Simulation summary

DFT (LDA) predicts that Li8S3O (Pm-3m) has an average volume per atom of 12.9 Å³ per atom.
In experiments on unstrained Ti (P63/mmc), the volume is 17.66 Å³/atom (diffraction). WC predicts that α-Ti ((0001) in-plane biaxial strain of -1.6%) has an average volume per atom of 16.5 Å³ per atom.
DFT-PBEsol predicts that TaSiC2 (P3m1) has an average volume per atom of 12.1 Å³ per atom.
In experiments on MoP (P-6m2), the volume is 14.35 Å³/atom (diffraction). DFT-PBEsol predicts that MoP (P-6m2) has an average volume per atom of 14.1 Å³ per atom.
In experiments on TiCd (P4/nmm), the volume is 18.88 Å³/atom (diffraction). PET-OMAD-S (machine-learned potential) gives intermetallic TiCd (P4/nmm) an average volume per atom of 18.2 Å³ per atom.
DFT (LDA) predicts that LaH3 (Fm-3m) has an average volume per atom of 10.2 Å³ per atom.
DFT-PBE gives WIr2Cu (P4/mmm) an average volume per atom of 14.3 Å³ per atom.
Experiment gives NaCl (Fm-3m) a volume of 21.99 Å³/atom (293 K, diffraction). PBE+D3(BJ) predicts that rock-salt NaCl (Fm-3m) has an average volume per atom of 22.1 Å³ per atom.
DFT-PBEsol predicts that intermetallic MgZnSn (F-43m) has an average volume per atom of 21.4 Å³ per atom.
DFT-r2SCAN predicts that PdAgSn2 (P-3m1) has an average volume per atom of 21.5 Å³ per atom.
WC predicts that the titanium aluminum boride Ti2AlB (P6_3/mmc) has an average volume per atom of 14.8 Å³ per atom.
DFT-PBEsol gives ZrVC2 (P4/mmm) an average volume per atom of 10.8 Å³ per atom.
In experiments on MgS (Fm-3m), the volume is 17.61 Å³/atom (diffraction). PET-OMAD-S+D3(BJ) (machine-learned potential) predicts that B1 MgS has an average volume per atom of 16.7 Å³ per atom.
Experimentally, BaS (Fm-3m) has a volume of 32.58 Å³/atom (diffraction). PBE+D3(BJ) predicts that rock-salt BaS has an average volume per atom of 32.5 Å³ per atom.
When unstrained Ir (Fm-3m) is measured, the volume is 14.15 Å³/atom (diffraction). PET-MAD-S 1.6 (machine-learned potential) predicts that face-centered cubic Ir ((001) in-plane biaxial strain of +3%) has an average volume per atom of 14.8 Å³ per atom.
rSCAN gives intermetallic TiWMoNi (F-43m) an average volume per atom of 14.4 Å³ per atom.
DFT-PBEsol predicts that AlBNAs (R3m) has an average volume per atom of 12.4 Å³ per atom.
DFT (LDA) predicts that ordered InSb0.5As0.5 (P-4m2) has an average volume per atom of 30.2 Å³ per atom.
In the lab, LiAlO2 (P41212) shows a volume of 10.52 Å³/atom (diffraction). MACE-MPA-0 (machine-learned potential) gives alpha-LiAlO2 (R-3m) an average volume per atom of 8.3 Å³ per atom.
DFT-PBEsol gives ordered Al0.25In0.75N (P-43m) an average volume per atom of 14.1 Å³ per atom.
In experiments on BaFI (P4/nmm), the volume is 28.74 Å³/atom (diffraction). PBE+D3(BJ) gives matlockite-type BaFI (P4/nmm) an average volume per atom of 29.3 Å³ per atom.
Experiment gives BaSe (Fm-3m) at ambient pressure a volume of 35.94 Å³/atom (diffraction). PET-OMat-S (machine-learned potential) gives NaCl-type BaSe (under an applied pressure of 2 GPa) an average volume per atom of 35.5 Å³ per atom.
When unstrained KTaO3 (Pm-3m) is measured, the volume is 12.69 Å³/atom (298 K, diffraction). DFT-PBE predicts that cubic KTaO3 ((001) in-plane biaxial strain of -2%) has an average volume per atom of 12.4 Å³ per atom.
In the lab, CoGa (Pm-3m) shows a volume of 11.98 Å³/atom (diffraction). DFT (LDA) predicts that B2 CoGa (Pm-3m) has an average volume per atom of 11.1 Å³ per atom.
Experiment gives unstrained TiO2 (I41/amd) a volume of 11.37 Å³/atom (298 K, diffraction). DFT-r2SCAN predicts that anatase TiO2 (I41/amd) (+1% biaxial strain in the (001) plane) has an average volume per atom of 11.5 Å³ per atom.
DFT-PBE gives RbBiS2 (R-3m) an average volume per atom of 29.5 Å³ per atom.
DFT (LDA) gives intermetallic Sr3La (Pm-3m) an average volume per atom of 43.6 Å³ per atom.
Measurements on SnO2 (P42/mnm) at ambient pressure find a volume of 11.92 Å³/atom (diffraction). DFT-PBEsol gives rutile SnO2 (P42/mnm) (at 8 GPa) an average volume per atom of 11.7 Å³ per atom.
DFT-PBEsol gives InAl2N2Sb (I-4m2) an average volume per atom of 17.0 Å³ per atom.
Experiment gives VNi2 (Immm) a volume of 11.57 Å³/atom (diffraction). DFT-PBEsol predicts that MoPt2-type VNi2 has an average volume per atom of 11.0 Å³ per atom.
As measured, Ag (P63/mmc) has a volume of 18.04 Å³/atom (diffraction). DFT-PBEsol predicts that 4H-Ag has an average volume per atom of 16.7 Å³ per atom.
When CdTe (F-43m) is measured, the volume is 34.01 Å³/atom (diffraction). revTPSS predicts that rock-salt CdTe (Fm-3m) has an average volume per atom of 27.6 Å³ per atom.